[HISS] ilmenite NiTiO3 (remark: not the ground state): calculated widest gap near the Fermi level = 4.997 eV, calculated gap between filled and empty levels = 4.997 eV, largest spin moment on one atom = 1.767 μB; vs expt.: ordered moment 2.2 μB (trigonal, for Ni, 4.2 K)
[PBEsol] M'-GdTaO4, Ru on the Ta site, 1 in 4: calculated widest gap near the Fermi level = 1.018 eV, calculated gap between filled and empty levels = 0.408 eV
[TASK] M-YTaO4 (C2/c), Sr substituting for Y, 1 in 4: calculated widest gap near the Fermi level = 5.275 eV, calculated gap between filled and empty levels = 0.000 eV; vs expt.: undoped YTaO4 (C2/c): band gap 5.0 eV (transmittance)
[r2SCAN+D3(BJ)] hexagonal LaYO3 (P-6m2), As on the O site, 1 in 18: calculated widest gap near the Fermi level = 0.859 eV, calculated gap between filled and empty levels = 0.859 eV